Simulation summary

In the lab, LaOF (R-3m) shows a formation enthalpy of -1211 kJ/mol (powder, 298 K, oxide melt drop solution calorimetry). r2SCAN gives rhombohedral LaOF a formation energy of -4.2 eV per atom. r2SCAN+rVV10 gives Na2PdH4 (Cmce) a bulk modulus of 33 GPa.